Calculations on L12 Cu3Ag (Pm-3m) with DFT (r2SCAN) yield an atomic volume of 12.9 A^3/atom.

With r²SCAN+U, we obtain for MnTi3O8 (#10) a volumetric mass density of 4.45 g cm⁻³ and an energy above the convex hull of competing phases of 11 meV/atom.

With r²SCAN+rVV10, we obtain for LiTi5O4 (#194) a calculated energy band gap of 0.00 eV.

With an estimate of Ce³⁺'s light (PBEsol ΔSCF and a learned potential's force constants, scaled to measurement), we obtain for Sr3Al2Si3O12 (Ia-3d) an estimated Ce³⁺ 5d→4f emission energy of 2.35 eV.